DFT results

Formula	Space group	System	Theory	Remark	Result	measured
Ba₄FeMo₃O₁₆	P-4	-	r²SCAN+U	-	shear modulus 24 GPa; Young's modulus 65 GPa	-
Ba₆SrCuSn₈O₂₄	Cmcm	-	r²SCANh	the magnetic order is undecided	largest atomic moment 0.68 μB; magnetisation 0.02 T; lead of parallel spins over the best other order 0.0 meV per magnetic atom	-
La₂₄AcAs₂₃	I4/mmm	-	r²SCAN+rVV10	-	formation energy -1.45 eV per atom	-
HgCd₂TeSe₂	Cc	neutral missing Cd atom, cadmium-rich environment	r²SCAN+rVV10	-	formation energy 2.78 eV	-
Pd₃B	P6₃22	-	DFT (r2SCAN)	-	volume 13.3 Å³ per atom	Pd3B (Pnma): volume 12.49 Å³/atom (diffraction)
Zr5B4As2N2	P-3m1	rich: N	DFT (r2SCAN)	-	surface energy of the lowest termination of the easiest face at the N-rich limit 0.06 J/m²; work function of the lowest termination of the easiest face at the N-rich limit 5.49 eV	-
MnTaN2	Cmcm	(010) surface, slab: large	RPBE	-	adsorption energy of H by RPBE -0.82 eV	-
SrNb₂O₄	Pbcm	-	DFT (r2SCAN)	-	bulk modulus 160 GPa	-